First-principles data

orthorhombic Cu4V2O7 (space group C2221, #20) / PBE+U / lattice constant a 4.896 Å / lattice constant b 9.875 Å / lattice constant c 15.25 Å
BaSrZr2O6 (space group Pmm2), -1.5% uniaxial strain along [001] / MACE-MPA-0 (machine-learned potential) / energy relative to the unstrained cell 2.326 meV/atom / uniaxial stress, positive in tension -3.426 GPa
gaspéite (nickel(II) carbonate) / MS2 / largest spin moment on one atom 1.688 μB [expt.: ordered moment = 1.9 μB (for Ni, at 4.5 K, by neutron diffraction, on a powder)]
tetragonal NdPr4Ni2Zn3 (space group P4/mmm, #123) / PBE / volume 24 Å³ per atom
Sb2Si2O7 (space group Fd-3m) / RPBE (remark: doubtful: it includes the strain energy of another functional's geometry) / formation energy -1.6 eV per atom
SnSi3O8 (space group Immm) / r²SCAN+D3(BJ) / volume 9 Å³ per atom
tetragonal Ti3Cu2Al2 (space group I4mm, #107), -1.5% biaxial strain in the (001) plane / r²SCAN / volume 15 Å³ per atom
hexagonal copper indium oxide (space group P63/mmc, #194) / WC / computed band gap 0.5 eV
Na2KCrF6 (space group Fm-3m) / PBEsol / formation energy -2.6 eV per atom
rhombohedral Hf2ZrCN (space group R3m, #160) / r²SCAN / density of states within about 0.2 eV of the Fermi level 0.677 states/eV per atom
cubic Mg4HfN4 (space group P-43m, #215) / PBE / lowest optical phonon at the zone centre (negative if imaginary) 192.6 cm⁻¹
rhombohedral Al2NP (space group R3m, #160), +2% uniaxial strain along [1-100], other dimensions held / PBEsol / lowest optical phonon at the zone centre (negative if imaginary) 148.7 cm⁻¹
tetragonal Cr3SnP (space group P-421m, #113) / LDA (remark: doubtful) / density of states within about 0.2 eV of the Fermi level 0.647 states/eV per atom / spin polarisation near the Fermi level 35.27 % / largest spin moment on one atom 1.897 μB
orthorhombic SrCaTi2O6 (space group Cmcm, #63), -1% biaxial strain in the (001) plane / PBEsol / hole mass (harmonic mean over directions) 1.500 m_e / energy relative to the unstrained cell 2.601 meV/atom / mean in-plane stress, positive in tension -3.554 GPa
BaAlSiH (space group P3m1), -0.5% biaxial strain in the (0001) plane / PBE (remark: without LO-TO splitting) / highest zone-center phonon frequency 1241 cm⁻¹
tetragonal Mg2ZnO3 (space group I4/mmm, #139), -0.8% biaxial strain in the (001) plane / PBEsol / strain normal to the (001) plane 0.647 %